Simulation summary

Within r2SCAN+rVV10, CaZnSb2 (space group P4/nmm) is found to have a volume per atom of 25.3 A^3/atom. BiLu2As (space group P6_3/mmc) was studied in r2SCAN, where its volume per atom equals 26.3 A^3/atom. Within PBEsol, Hg4Ti (space group Im-3m) is found to have a volume per atom of 26.1 A^3/atom. Tl2Cu (space group Fm-3m) was studied in r2SCAN, where its volume per atom equals 23.4 A^3/atom. Within r2SCAN, Mg2Li4ON2 (space group P-3m1) is found to have a volume per atom of 9.8 A^3/atom. Within r2SCAN, InCuPr2 (space group Fm-3m) is found to have a volume per atom of 27.2 A^3/atom. When AgNa2As (C2221) is measured, the volume is 22.60 Å³/atom (diffraction). Within r2SCAN, AgNa2As (space group Cmcm) is found to have a volume per atom of 22.7 A^3/atom. Within r2SCAN, LaVTcB6 (space group Imm2) is found to have a volume per atom of 10.2 A^3/atom. NbI3 (space group P6_3/mcm) was studied in r2SCAN+D4, where its volume per atom equals 37.6 A^3/atom. Pa2CaN4 (space group Pnma) was studied in r2SCAN, where its volume per atom equals 15.0 A^3/atom. When Al2K2Sb2O7 (P-3m1) is measured, the volume is 17.00 Å³/atom (293 K, diffraction). Al2K2Sb2O7 (space group R-3m) was studied in r2SCAN, where its volume per atom equals 17.8 A^3/atom. Within r2SCAN+rVV10, Na2Tl2SiSe4 (space group C2/c) is found to have a volume per atom of 27.3 A^3/atom. Within PBEsol, TiCa2O4 (space group Pbca) is found to have a volume per atom of 12.2 A^3/atom. PbSn3Te4 (space group Pm-3m) was studied in r2SCAN, where its volume per atom equals 33.0 A^3/atom. Pb2(NO3)F3 (space group Cm) was studied in r2SCAN+rVV10, where its volume per atom equals 15.0 A^3/atom. Within r2SCAN, MgPd4InAl (space group P4/mmm) is found to have a volume per atom of 16.4 A^3/atom. In2CdSiP4 (space group I-42m) was studied in r2SCAN, where its volume per atom equals 23.4 A^3/atom. Within r2SCAN+rVV10, Al3PbTe4 (space group P-3m1) is found to have a volume per atom of 33.1 A^3/atom. TlBaP (space group P6_3/mmc) was studied in r2SCAN+rVV10, where its volume per atom equals 29.8 A^3/atom. YCoAl2 (space group Cmcm) was studied in PBE, where its volume per atom equals 17.8 A^3/atom. Within r2SCAN+rVV10, AlReSi (space group Ibam) is found to have a volume per atom of 13.4 A^3/atom. Within r2SCAN, Ga3Pd2Y (space group P6/mmm) is found to have a volume per atom of 17.3 A^3/atom. Cs2Mo3O12Se (space group P6_3) was studied in r2SCAN, where its volume per atom equals 16.2 A^3/atom. Ti3Sc2Ca3O12 (space group Ia-3d) was studied in r2SCAN, where its volume per atom equals 12.7 A^3/atom. Within r2SCAN, Pa2O2N (space group P-3m1) is found to have a volume per atom of 14.2 A^3/atom. AuBa3 (space group Cmcm) was studied in PBEsol, where its volume per atom equals 44.5 A^3/atom. Within r2SCAN+rVV10, CsNaSn2O3 (space group R32) is found to have a volume per atom of 22.4 A^3/atom. Be2OsC6N6 (space group Immm) was studied in r2SCAN, where its volume per atom equals 18.8 A^3/atom. Within vdW-DF3-opt2, Th2CSb (space group R-3m) is found to have a volume per atom of 24.7 A^3/atom. Ba2SbCl (space group R-3m) was studied in r2SCAN+rVV10, where its volume per atom equals 38.9 A^3/atom. Within r2SCAN, Os2BaP2 (space group I4/mmm) is found to have a volume per atom of 20.2 A^3/atom. Within r2SCAN+rVV10, Bi2BaNa4Te (space group P4/mmm) is found to have a volume per atom of 33.4 A^3/atom.